Simulation summary

VZrSi2 [Pmmm]
functional: vdW-DF-cx
theoretical Eg: 0.00 eV

ZnMg2O3 [P-3m1], biaxially strained by -1.2% in the (0001) plane
functional: GW (G0W0@PBE)
theoretical Eg: 5.66 eV

h-BN, biaxially strained by -2% in the (0001) plane
functional: HSE06@PBE
theoretical Eg: 4.98 eV
observed: unstrained BN (hexagonal, P63/mmc): band gap = 5.95 eV (single crystal, direct, estimated from experiment)

ordered Cd0.25Zn0.75S [P3m1], uniaxial [0001] strain of +0.8%
functional: DFT-PBE
theoretical Eg: 1.48 eV
observed: Cd0.25Zn0.75S (alloy, P63mc): band gap = 3.2 eV (film, optical absorption)

NiAu [P4/mmm]
functional: DFT-PBE
theoretical Eg: 0.00 eV

ordered Ge0.5Sn0.5S2, 2D form
functional: optB88-vdW
theoretical Eg: 0.94 eV

MoTiSe4 [P-6m2], under uniaxial strain of +1.5% in the [0001] direction, other dimensions fixed
functional: PBE+D3(BJ)
theoretical Eg: 0.00 eV

ordered Ba0.5Sr0.5AlAs [Pm]
functional: DFT-PBE
theoretical Eg: 0.00 eV

ordered Mg0.875Zn0.125O [P2/m], +3.6% [100]/[010] shear strain
functional: DFT-r2SCAN
theoretical Eg: 4.62 eV

GaAs, +2% (110) biaxial strain, out-of-plane dimension fixed
functional: DFT-PBE
theoretical Eg: 0.00 eV
observed: unstrained GaAs (zincblende, F-43m): band gap = 1.43 eV

AlMoTi2 [Fm-3m]
functional: DFT-PBE
theoretical Eg: 0.00 eV

MgCu2S2 [P-4m2]
functional: DFT-PBE
remark: doubtful: the gap is so narrow that the bands may be crossed or inverted
theoretical Eg: 0.08 eV